HSE06 gives ordered Mg0.5Zn0.5Ag (No. 123) (remark: doubtful) a mean Fermi speed of 12.62 10⁵ m/s.

vdW-DF predicts that L12 PtCu3 ((110) plane strained biaxially by -1%) (remark: doubtful) has a mean Fermi speed of 5.933 10⁵ m/s.

WC gives Cu3Mg (No. 221) (at the lattice parameters of Cu3Ag) (remark: doubtful) a mean Fermi speed of 10.28 10⁵ m/s.

LDA predicts that MnTe (No. 129) (remark: not the ground state; doubtful) has a mean Fermi speed of 2.502 10⁵ m/s.

HSE06 predicts that ZrTlAl2 (P4/mmm) (remark: doubtful) has a mean Fermi speed of 6.695 10⁵ m/s.

LDA+SOC predicts that YbPd2Pt (No. 123) ((001) plane strained biaxially by -1.6%) has a mean Fermi speed of 0.660 10⁵ m/s, an E_strain of 5.731 meV/atom and an average of the two in-plane principal stresses (tension taken as positive) of -3.541 GPa.

LDA predicts that VRuCoCd (No. 99) (remark: doubtful) has a mean Fermi speed of 2.353 10⁵ m/s.

LDA predicts that AsSe (No. 194) (4.5 GPa) has a mean Fermi speed of 6.123 10⁵ m/s and an enthalpy relative to the Cmc21 phase of 282.1 meV/atom.

r²SCAN+rVV10 gives Ni3Zn (No. 139) a mean Fermi speed of 2.636 10⁵ m/s, a spin polarization P close to the Fermi level of -65.61 % and a maximum site-projected spin moment of 0.694 μB.

LAK gives tetragonal CsO2 (No. 139) a mean Fermi speed of 0.952 10⁵ m/s.

HSE06 gives PdCd (No. 221) (at the lattice parameters of PdIn) (remark: doubtful) a mean Fermi speed of 8.738 10⁵ m/s.

PBEsol gives TiRh (P4/mmm) a mean Fermi speed of 3.503 10⁵ m/s.

WC gives In2Si (Fm-3m) a mean Fermi speed of 9.153 10⁵ m/s.

rVV10 predicts that Ti3Mo (No. 139) has a mean Fermi speed of 2.143 10⁵ m/s.

WC gives rock-salt WC (remark: doubtful) a mean Fermi speed of 7.375 10⁵ m/s.

PBEsol gives L12 VPd3 ((001) plane strained biaxially by +0.5%) (remark: doubtful) a mean Fermi speed of 2.106 10⁵ m/s.

PBEsol predicts that BaZrPI (No. 160) has a mean Fermi speed of 2.255 10⁵ m/s.

TPSS predicts that MgCa (No. 221) (remark: doubtful) has a mean Fermi speed of 5.463 10⁵ m/s.

TPSS gives L12 TiPt3 a mean Fermi speed of 2.381 10⁵ m/s.

Measurements on Pd (Fm-3m) find a shear modulus of 44 GPa (ultrasonic pulse-echo overlap), a Young's modulus of 117 GPa (fcc), a Poisson's ratio of 0.39 (polycrystal, 295 K) and a longitudinal speed of sound of 4372 m/s (polycrystal, 293 K). PBEsol gives Pd (No. 225) a mean Fermi speed of 2.966 10⁵ m/s, a shear modulus (VRH average) of 53.45 GPa, a VRH Young's modulus of 147.6 GPa, an energy difference ΔE with respect to the P63/mmc phase of -13.20 meV/atom, a Hill-averaged Poisson ratio of 0.380 and an aggregate compressional wave velocity VP of 4.777 km s⁻¹.

optPBE-vdW gives CaAl2Sb (No. 123) (remark: doubtful) a mean Fermi speed of 6.735 10⁵ m/s.

HSE06 predicts that BaIr (No. 63) (remark: doubtful) has a mean Fermi speed of 5.556 10⁵ m/s.

In the lab, Fe3Pt (Cu3Au type, Pm-3m) shows an ordered moment of 2.7 μB (for Fe, 4.2 K, atomically ordered). PBEsol gives L12 Fe3Pt (No. 221) (FM configuration) a mean Fermi speed of 3.064 10⁵ m/s and a maximum site-projected spin moment of 2.577 μB.

LAK predicts that AgInSeTe (No. 160) ((0001) plane strained biaxially by -2.4%) (remark: doubtful) has a mean Fermi speed of 3.031 10⁵ m/s.

r²SCAN+SOC predicts that Hf2Sn (No. 139) (ε_biax = +3% in the (001) plane, all other strains zero) has a mean Fermi speed of 3.382 10⁵ m/s, an E_strain of 31.70 meV/atom and an average of the two in-plane principal stresses (tension taken as positive) of 7.321 GPa.

r²SCAN+SOC predicts that HfPo (No. 216) (remark: doubtful) has a mean Fermi speed of 2.342 10⁵ m/s.

PBEsol predicts that B2 PtAl has a mean Fermi speed of 10.06 10⁵ m/s.

MS2 predicts that HfTe (P63/mmc) (remark: doubtful) has a mean Fermi speed of 3.671 10⁵ m/s.

PBEsol predicts that Sc2OsPd (No. 123) (remark: doubtful) has a mean Fermi speed of 4.986 10⁵ m/s.

AM05 predicts that WC-type ZrTe (under uniaxial strain of +3% in the [1-100] direction, other dimensions fixed) has a mean Fermi speed of 2.501 10⁵ m/s.

r2SCAN predicts that hexagonal close-packed Mg (ε_biax = +3% in the (0001) plane, all other strains zero) has a mean Fermi speed of 10.33 10⁵ m/s and an average of the two in-plane principal stresses (tension taken as positive) of 2.685 GPa.

PBEsol gives MoAu3 (No. 166) a mean Fermi speed of 5.240 10⁵ m/s, a shear modulus (VRH average) of 30.52 GPa, a VRH Young's modulus of 87.11 GPa, an elastic stiffness coefficient c11 of 250.0 GPa, an elastic stiffness coefficient c12 of 210.1 GPa and an elastic stiffness coefficient c13 of 147.0 GPa.